CaMgB4O8 in C2 by HSE06 → theoretical direct gap Eg^dir 7.18 eV
LaSbTe in Pnma by PBE → volume per atom 31.7 Å³/atom
BaAlSnH in P3m1 by HSE06 → net magnetization 0.00 μB per atom
Rb2NiP2 in Pnma by HSE06 → theoretical E_gap 2.01 eV
Sr2FeTaO6 in P21/c by PBEsol+DMFT at 600 K → proportion of states on the magnetic ions at that gap's poorer edge 8 %
SrHfF6 in R-3m by DD-r²SCANH with spin-orbit coupling → theoretical E_gap 12.29 eV
NaMnO2 in P21/c by r²SCAN → maximum local moment m_max 3.23 μB, magnetisation μ0M 0.00 T, magnetic energy difference ΔE = E_other − EFM (lowest-energy other order) -43 meV per magnetic atom; vs measured: NaMnO2 (C2/m): ordered moment 2.92 μB (for Mn)
Mn2SiO4 in I-42d by HSE06 → HSE06 band gap 3.92 eV
CsPO3 in Pca21 by r²SCAN+rVV10 → theoretical E_gap 5.63 eV
Ag2PdBr6 in I4/m by HSEsol → theoretical E_gap 0.98 eV
NaCaYF6 in Imm2 by r²SCAN → net magnetization 0.00 μB per atom
LiMoF4 in I41md by r²SCAN+U → theoretical E_gap 4.67 eV
Ta3VMo2Os2 in R3m by r²SCAN → mass per unit volume 15.44 g/cm3, energy relative to the most stable decomposition products 34 meV/atom, cohesive energy of the solid 7.40 eV per atom, density of states at the Fermi energy 0.27 per eV per atom
MnIrAs in P21/m by r²SCAN → theoretical E_gap 0.00 eV
Ti2MnGa in P4/mmm by r²SCAN → formation energy per atom -0.37 eV per atom
Bi4GeTe7 in P-3m1 by HSE06 → theoretical E_gap 1.01 eV; vs measured: band gap 0.21 eV (powder, temperature dependence of resistivity in the intrinsic region)
ZrI4 in C2/c by r²SCAN+rVV10 → formation energy per atom -1.06 eV per atom; vs measured: ZrI4 (phase not stated): formation enthalpy -485.3 kJ/mol, or -1.006 eV/atom (298 K)
Sb2OS2 in Pccn by HSE06 → theoretical direct gap Eg^dir 2.55 eV
Si2H5O(OH) in P21 by r²SCAN+D4 → mass per unit volume 1.39 g/cm3, energy relative to the most stable decomposition products 125 meV/atom
BaRu2O6 in P-31m by r²SCAN+rVV10 → formation energy per atom -1.69 eV per atom
Mn6NiBe2Tl in I4/mmm by the learned potential PET-OMATPES, at its own relaxed structure and not DFT's → mean atomic volume of the MLFF-optimized structure 14.48 Å³/atom, formation energy from a machine learning potential at its own optimized geometries -0.060 eV per atom, ΔE_MLIP vs. competing phases (all phases MLIP-relaxed) 99 meV/atom
Ni5HfO4(BO3)2 in Pnma by r²SCAN+U → bulk modulus B 180 GPa
BaLaMgScTe5 in Cmc21 by HSE06 under pressure (with r²SCAN's cells and pressures) → change in the lowest direct HSE06 energy gap per unit volumetric strain 1.44 eV
SbSiTe3 in R-3 by r²SCAN+rVV10 → mass per unit volume 5.46 g/cm3, energy relative to the most stable decomposition products -37 meV/atom, cohesive energy of the solid 3.16 eV per atom